Computed values

S₂Se₂VW (space group P-6m2), neutral v_Se center, calculated in a cell of 24 atoms by PBE+D3(BJ) -> spin polarisation near the Fermi level -26.83 %, net spin moment of the cell 2.807 μB, largest spin moment on one atom 0.673 μB
lanthanum hexaboride (space group Pm-3m) by DFT (PBE) (remark: doubtful) -> density of states within about 0.4 eV of the Fermi level 0.135 states/eV per atom
willemite-II silicon nitride by PBE+D3(BJ) (remark: doubtful: it includes the strain energy of another functional's geometry) -> formation energy -1.12 eV per atom [experiment: Si3N4 (P63): formation enthalpy -828 kJ/mol (powder, 298.15 K, fluorine combustion calorimetry)]
Ag₂PdSn (100) (space group Pmmn), film thickness 4.7 Å by DFT (r2SCAN) -> density of states within about 0.2 eV of the Fermi level 0.521 states/eV per atom
SrTe₂ (001) (space group Pa-3), film thickness 15.9 Å by HSE06@PBE -> electron affinity 3.20 eV
GaIn₃Sb₄ (space group P-43m) by DFT (PBE) -> formation energy -0.12 eV per atom
S₅SeZn₆ (space group P3m1), Cd_Zn center (site 2 of 6), on 1 of 18 sublattice sites by DFT (PBE) -> theoretical widest gap near the Fermi level 1.441 eV, theoretical gap between filled and empty levels 1.441 eV
platinum silicide, (010) slab, approximately 7 Å thick, with Co on the outermost Pt sites by DFT (PBEsol) -> net magnetic moment 0.04 μB per atom
Pb₆S₃Se₅Sn₂ (space group Pm) by DFT (PBE) (remark: doubtful: it includes the strain energy of another functional's geometry) -> formation energy -0.51 eV per atom
NbGeSb (space group P4/nmm), As substituting for Sb, 1 in 8 by DFT (PBE) (remark: doubtful: it includes the strain energy of another functional's geometry) -> substitution energy -0.17 eV
AsGa₂In₃P₄ (space group R3m) by DFT (PBE) -> volume 24.8 Å³ per atom
body-centered cubic potassium (001), film thickness 10.4 Å by DFT (r2SCAN) (remark: doubtful: the k-mesh, or the interpolation on it, may be too coarse) -> density of states within about 0.2 eV of the Fermi level 1.025 states/eV per atom
stannite Cu2CdSnSe4 (space group I-42m), neutral Sn interstitial, 32-atom cell by DFT (PBEsol) -> theoretical gap between filled and empty levels 0.000 eV
Al₂GaP₃ (11-20) (space group P3m1), film thickness 3.9 Å by revPBE (remark: doubtful: it includes the strain energy of another functional's geometry) -> surface energy 0.62 J/m²
HfMgN₂ (110) (space group I-42d), film thickness 6.9 Å by optB88-vdW -> electron affinity 2.58 eV
NbO₅Ta (space group Amm2) by DFT (r2SCAN) (remark: doubtful: the cell and its end members may not have kept one structure) -> energy of mixing from Ta2O5 and Nb2O5 in the Cmmm structure -0.913 meV/atom
Ga₂InMn₃Ni₆ (space group P-3m1) by PET-OMat-S (machine-learned potential) -> formation energy -0.23 eV per atom
AlBP2 (space group P3m1), (11-20) surface, 13.9 Å film by DFT (PBE) -> ionization potential 4.55 eV
Mo4SSe5Te2 (space group Pm), neutral S-on-Te antisite (site 1 of 2), 24-atom cell by PBE+D3(BJ) -> mean outward shift of the defect site's first shell of neighbours -0.051 Å, largest shift of a host atom 0.054 Å
MoW (100) (space group Cmmm), film thickness 9.5 Å by DFT (PBE) -> work function 4.02 eV
BiIn₇ (space group P-6m2), Pb_In center (site 3 of 3), 14.3% Pb doping by DFT (PBEsol) -> lattice constant a 6.714 Å, lattice constant c 5.544 Å, mean distance from the doped site to its 12 nearest neighbours 3.375 Å, change in volume per atom 1.980 %
FeNi (11-20) (space group P-6m2), film thickness 7.4 Å by DFT (PBEsol) -> density of states within about 0.2 eV of the Fermi level 1.060 states/eV per atom, largest spin moment on one atom 2.906 μB
PbZnO2 (space group P4mm), sheet, 2 layers by rVV10 (remark: doubtful) -> electron affinity 3.81 eV
Ge₇Sn (space group P3m1), P_Sn center, on 1 of 4 sublattice sites by DFT (PBEsol) -> substitution energy 0.14 eV
Zn4S3Se (space group P3m1), neutral Zn vacancy (site 4 of 4), 32-atom cell, from the pure elements by DFT (PBE) -> formation energy 3.86 eV
β-germanium nitride (space group P6₃/m), neutral V_Ge center, calculated in a cell of 28 atoms by DFT (PBE) -> theoretical widest gap near the Fermi level 0.882 eV, theoretical gap between filled and empty levels 0.000 eV
CSi₄ (space group R3m) by DFT (PBEsol) -> formation energy 0.25 eV per atom
HgS₄Zn₃ (11-20) (space group P3m1), film thickness 5.8 Å by PET-OMAD-S (machine-learned potential) -> surface energy 0.37 J/m²
SrCa3Si8 (space group C222) by SCAN (remark: doubtful) -> density of states within about 0.4 eV of the Fermi level 0.254 states/eV per atom
Fe₃NiP₂ (100) (space group Pmn2₁), film thickness 5.3 Å by DFT (r2SCAN) -> net magnetic moment 1.15 μB per atom
PtTl₂ (space group I4/mcm), neutral Tlᵢ center, Tl-rich environment, 24 atoms per supercell by PET-OMat-S (machine-learned potential) -> formation energy 1.90 eV
NiAs-type CuSn (10-10) (space group P6₃/mmc), film thickness 7.3 Å by DFT (PBE) -> mean distance to the nearest neighbour 2.582 Å, distance between the film's outermost nuclei 5.496 Å, shortest distance between two atoms 2.516 Å